First-principles data

Within PET-OMat-S+D3(BJ) (machine-learned potential), trigonal HfSSe (P-3m1) is found to have a G_Hill of 28.60 GPa, a Young's modulus (Voigt–Reuss–Hill average) of 69.68 GPa, a C11 of 126.1 GPa, a C12 of 26.58 GPa, a C13 of 12.49 GPa and a C33 of 52.53 GPa. Within GGA-PBE, rhombohedral NaInF4 (R-3m) is found to have a G_Hill of 22.91 GPa, a Young's modulus (Voigt–Reuss–Hill average) of 60.70 GPa, a C11 of 100.6 GPa, a C12 of 61.92 GPa and a C13 of 31.92 GPa. Within MACE-MPA-0 (machine-learned potential), Ba2LaRuO6 (R-3) (remark: not the ground state) is found to have a G_Hill of 29.13 GPa, a Young's modulus (Voigt–Reuss–Hill average) of 80.92 GPa, a C11 of 170.6 GPa, a C12 of 112.4 GPa, a C13 of 92.35 GPa and a C33 of 162.8 GPa. tetragonal ordered In0.5Ga0.5N (P-4m2) was studied in GGA-PBEsol, where its G_Hill equals 73.93 GPa, its Young's modulus (Voigt–Reuss–Hill average) equals 192.0 GPa, its C11 equals 282.5 GPa, its C12 equals 60.42 GPa and its C13 equals 130.3 GPa. Within PET-MAD-S 1.6+D3(BJ) (machine-learned potential), rhombohedral Be2Zn3S4Se (R3m) is found to have a G_Hill of 41.14 GPa, a Young's modulus (Voigt–Reuss–Hill average) of 105.4 GPa, a C11 of 133.9 GPa, a C12 of 56.15 GPa, a C13 of 43.49 GPa and a C33 of 171.7 GPa. Within SevenNet-l3i5 (machine-learned potential), AlBAs2 (R3m) is found to have a G_Hill of 33.15 GPa, a Young's modulus (Voigt–Reuss–Hill average) of 86.30 GPa, a C11 of 107.1 GPa, a C12 of 45.00 GPa, a C13 of 48.52 GPa and a C33 of 169.5 GPa. Within PET-OMAD-S (machine-learned potential), monoclinic AgIn (C2/m) (remark: doubtful: it relaxed to a cell whose proportions differ from the given one's by over 8%) is found to have a G_Hill of 14.85 GPa, a Young's modulus (Voigt–Reuss–Hill average) of 41.60 GPa, a polycrystalline Poisson's ratio ν (Hill average) of 0.400, a polycrystalline P-wave velocity of 3.099 km/s, a polycrystalline transverse sound velocity of 1.264 km/s and a Debye temperature ΘD from the average sound velocity of 157.2 K. tetragonal YSc2N3 (I4/mmm) was studied in GGA-PBEsol, where its G_Hill equals 145.1 GPa, its Young's modulus (Voigt–Reuss–Hill average) equals 347.2 GPa, its C11 equals 382.9 GPa, its C12 equals 92.47 GPa, its C13 equals 94.17 GPa and its C33 equals 389.4 GPa. Within PET-OMat-S (machine-learned potential), 2H-Si0.5Ge0.5 is found to have a G_Hill of 51.93 GPa, a Young's modulus (Voigt–Reuss–Hill average) of 125.4 GPa and a ΔE relative to P3m1 of 6.34 meV per atom. tetragonal TiVCu3Cd3 (P4mm) was studied in SevenNet-0 (machine-learned potential) (remark: doubtful: it relaxed to a cell whose proportions differ from the given one's by over 8%), where its G_Hill equals 26.64 GPa, its Young's modulus (Voigt–Reuss–Hill average) equals 72.87 GPa, its C11 equals 125.7 GPa, its C12 equals 64.91 GPa, its C13 equals 81.64 GPa and its C33 equals 120.4 GPa. InGa4As5 (R3m) was studied in PET-OMat-S (machine-learned potential), where its G_Hill equals 33.29 GPa, its Young's modulus (Voigt–Reuss–Hill average) equals 83.32 GPa, its C11 equals 104.5 GPa, its C12 equals 33.15 GPa, its C13 equals 27.76 GPa and its C33 equals 116.4 GPa. Within SevenNet-l3i5+D3(BJ) (machine-learned potential), trigonal GdScF6 (P-3m1) is found to have a G_Hill of 40.62 GPa, a Young's modulus (Voigt–Reuss–Hill average) of 106.5 GPa, a C11 of 154.0 GPa, a C12 of 71.06 GPa, a C13 of 25.16 GPa and a C33 of 314.1 GPa. tetragonal Na2BaNBr (P4/mmm) was studied in PET-OMat-S (machine-learned potential), where its G_Hill equals 19.33 GPa, its Young's modulus (Voigt–Reuss–Hill average) equals 47.13 GPa, its C11 equals 53.71 GPa, its C12 equals 19.56 GPa, its C13 equals 12.40 GPa and its C33 equals 55.43 GPa. Within SevenNet-l3i5 (machine-learned potential), rhombohedral CuScHfTiO6 (R3) is found to have a G_Hill of 50.39 GPa, a Young's modulus (Voigt–Reuss–Hill average) of 134.9 GPa, a C11 of 259.5 GPa, a C12 of 148.2 GPa, a C13 of 84.26 GPa and a C33 of 165.0 GPa. Within PET-OMAD-S (machine-learned potential), cubic AlSb (F-43m) is found to have a G_Hill of 29.41 GPa, a Young's modulus (Voigt–Reuss–Hill average) of 73.14 GPa, a C11 of 74.47 GPa, a C12 of 34.09 GPa, a C44 of 37.84 GPa and a polycrystalline Poisson's ratio ν (Hill average) of 0.244. Experiment gives it a shear modulus of 31.1 GPa (zincblende, isotropic polycrystal average), a Young's modulus of 79.4 GPa (zincblende, isotropic polycrystal average), a C11 of 89.39 GPa (sphalerite, 300 K, ultrasonic wave propagation), a C12 of 44.27 GPa (single crystal, 300 K), a C44 of 41.55 GPa (sphalerite, 300 K, ultrasonic wave propagation) and a Poisson's ratio of 0.268 (isotropic average of measured elastic constants). hexagonal TaSiC2 (P63mc) was studied in PET-OMat-S (machine-learned potential), where its G_Hill equals 88.55 GPa, its Young's modulus (Voigt–Reuss–Hill average) equals 230.2 GPa, its C11 equals 343.5 GPa, its C12 equals 109.9 GPa, its C13 equals 113.3 GPa and its C33 equals 367.4 GPa. Within MACE-MPA-0 (machine-learned potential), monoclinic SnCSi2O8 (C2) is found to have a G_Hill of 30.27 GPa and a Young's modulus (Voigt–Reuss–Hill average) of 69.59 GPa. Within PET-OMat-S (machine-learned potential), cubic GaN (pressure: 10 GPa) is found to have a G_Hill of 108.2 GPa, a Young's modulus (Voigt–Reuss–Hill average) of 277.0 GPa and an enthalpy with the P63/mmc phase taken as zero of -220.2 meV per atom. Experimentally, GaN (F-43m) has a Young's modulus of 293 GPa (film, Berkovich nanoindentation). Experimentally, GaN (P63mc) at ambient pressure has a shear modulus of 118 GPa. Within PET-OMAD-S (machine-learned potential), rhombohedral ordered Ge0.2Si0.8C (R3m) is found to have a G_Hill of 167.3 GPa, a Young's modulus (Voigt–Reuss–Hill average) of 395.1 GPa, a C11 of 454.5 GPa, a C12 of 107.6 GPa, a C13 of 57.14 GPa and a C33 of 502.7 GPa. Within SevenNet-l3i5 (machine-learned potential), rhombohedral Zr4NbN5 (R-3m) is found to have a G_Hill of 114.2 GPa, a Young's modulus (Voigt–Reuss–Hill average) of 297.9 GPa, a C11 of 402.9 GPa, a C12 of 173.1 GPa, a C13 of 191.6 GPa and a C33 of 360.2 GPa. Within PET-MAD-S 1.6 (machine-learned potential), trigonal TiSiC2 (P3m1) is found to have a G_Hill of 107.1 GPa, a Young's modulus (Voigt–Reuss–Hill average) of 268.9 GPa, a C11 of 359.6 GPa, a C12 of 104.2 GPa, a C13 of 80.93 GPa and a C33 of 398.6 GPa. hexagonal HfMoS4 (P-6m2) was studied in PBE+D3(BJ), where its G_Hill equals 26.09 GPa, its Young's modulus (Voigt–Reuss–Hill average) equals 67.06 GPa, its C11 equals 170.3 GPa, its C12 equals 67.55 GPa, its C13 equals 8.74 GPa and its C33 equals 54.68 GPa. Within MACE-MPA-0 (machine-learned potential), hexagonal Cd2In2O5 (P63/mmc) is found to have a G_Hill of 25.65 GPa, a Young's modulus (Voigt–Reuss–Hill average) of 71.69 GPa, a C11 of 157.5 GPa, a C12 of 119.7 GPa, a C13 of 78.82 GPa and a C33 of 180.1 GPa. MgZnHgTe3 (C2221) was studied in PET-MAD-S 1.6 (machine-learned potential), where its G_Hill equals 16.12 GPa, its Young's modulus (Voigt–Reuss–Hill average) equals 42.72 GPa, its ω_max(Γ) of the simulation cell equals 274.5 cm⁻¹ and its energy relative to the ordered Imm2 structure equals 0.629 meV per atom.